First-principles data

Q: What does r²SCAN give for Nb7AcBa2O17 in P2/m?
A: The average volume per atom is 13.7 Å³/atom.

Q: What does HSE06, of the electrons alone, at long wavelengths give for TaSr3LiO6 in R-3c?
A: The double refraction is 0.023 and the refractive index is 1.874.

In experiments on BiBr3 (P21/c), the density is 5720 kg/m³ (298 K) and the cohesive energy is 1.96 eV per atom (heats of formation).
Task: estimate the r2SCAN+rVV10 result for bismuth bromide in R-3.
Answer: ρ 5.29 g/cm3, energy above the lowest-energy combination of other phases -309 meV/atom and cohesion energy 2.54 eV/atom

Q: What does r²SCAN give for Al3Cr8B6 in Cmmm (remark: the magnetic order is undecided)?
A: The highest magnetic moment on any atom is 3.18 μ_B, the magnetization is 0.06 T, the magnitude of the spin polarisation P at the Fermi energy is 5 % and the energy gain of the FM state over the most stable alternative spin configuration is -77 meV per magnetic atom.

Q: What does r2SCAN+rVV10 give for Pt3In5Bi in P3m1?
A: The average volume per atom is 22.3 Å³/atom.

Task: estimate the r²SCAN result for potassium sulfite in P-3m1.
Answer: average volume per atom 17.7 Å³/atom

Q: What does r²SCAN give for AuLa3 in P4/mmm?
A: The highest magnetic moment on any atom is 0.30 μ_B, the magnetization is 0.11 T, the magnitude of the spin polarisation P at the Fermi energy is 17 % and the energy gain of the FM state over the most stable alternative spin configuration is 8 meV per magnetic atom.

Q: What does r²SCAN give for LiIrPtIn4 in P4/mmm?
A: The magnetic moment is 0.00 μB/atom.

Q: What does r²SCAN give for Sn2PdRuHf2 in P-4m2?
A: The magnetic moment is 0.00 μB/atom.

Task: estimate the r2SCAN+rVV10 result for TaO4Cl in P21.
Answer: ρ 6.09 g/cm3, energy above the lowest-energy combination of other phases 314 meV/atom and cohesion energy 5.07 eV/atom

Experimentally, KCa(CO3)F (P-6m2) has a volume of 14.34 Å³/atom (295 K, diffraction).
Q: What does r²SCAN give for potassium calcium carbonate fluoride in P-6m2?
A: The average volume per atom is 14.2 Å³/atom.

Task: estimate the PBE, from the Fermi surface result for MoNaN2 in P63/mmc.
Answer: average plasma frequency ωp 3.85 eV

Q: What does r²SCAN give for Pb5Tl2F12 in I4/mmm?
A: The electronic contribution to the dielectric constant from r2SCAN is 3.46.

Experiment gives ZrCl2 (phase not stated) a formation enthalpy of -120 kcal/mol (single crystal, 298.15 K).
Q: What does r2SCAN+D4 give for 3R-zirconium dichloride?
A: The formation enthalpy is -2.02 eV/atom.

Task: estimate the HSE06 result for SrI2 in Pnma.
Answer: theoretical lowest direct bandgap 4.78 eV

Task: estimate the r²SCAN result for In2RhBa in Cmcm.
Answer: highest zone-centre vibrational wavenumber excluding the longitudinal-optical (LO) shift 157 cm⁻¹, wavenumber of the softest optical phonon 62 cm⁻¹ and Ba vibrational wavenumber (in phase with its own images) 82 cm⁻¹